DFT results

- Nb₄VC₅ (R3̄m), -1% biaxial strain in the (11-20) plane: r2SCAN DOS within ~0.2 eV of E_F 0.399 states/eV per atom
- CaCu5-type LaCo₅, +2% biaxial strain in the (0001) plane, other dimensions held: LDA DOS within ~0.2 eV of E_F 1.829 states/eV per atom, degree of spin polarisation around E_F -79.29 %, largest atomic spin magnetic moment 1.509 μB; vs lab value: unstrained LaCo5 (P6/mmm): ordered moment = 1.76 μB (for Co, 293 K, time-of-flight neutron powder diffraction)
- rock-salt ZrC (Fm3̄m): LDA DOS within ~0.2 eV of E_F 0.156 states/eV per atom, average band velocity magnitude at E_F 5.589 10⁵ m/s
- WVSeTe3 (P3m1): optB88-vdW (remark: doubtful) DOS within ~0.2 eV of E_F 0.172 states/eV per atom, degree of spin polarisation around E_F -29.35 %
- CoPd3Ge2 (Amm2): WC DOS within ~0.2 eV of E_F 0.907 states/eV per atom, degree of spin polarisation around E_F -50.99 %, largest atomic spin magnetic moment 1.447 μB
- ordered Ta₂Se₀.₅Te₀.₅, 2D slab: PBEsol DOS within ~0.2 eV of E_F 0.729 states/eV per atom
- PtNiGeSi (Pmc2₁), +1% biaxial strain in the (001) plane, other dimensions held: PBEsol DOS within ~0.2 eV of E_F 0.269 states/eV per atom, strain-induced change in total energy 3.117 meV/atom, mean in-plane normal stress in the tension-positive convention 3.510 GPa
- CrSeTe (P3m1), +2.25% shear strain between [0001] and [11-20]: optB88-vdW DOS within ~0.2 eV of E_F 0.531 states/eV per atom, average band velocity magnitude at E_F 4.352 10⁵ m/s, degree of spin polarisation around E_F 48.51 %, largest atomic spin magnetic moment 2.896 μB, strain-induced change in total energy 0.510 meV/atom, shear stress 0.293 GPa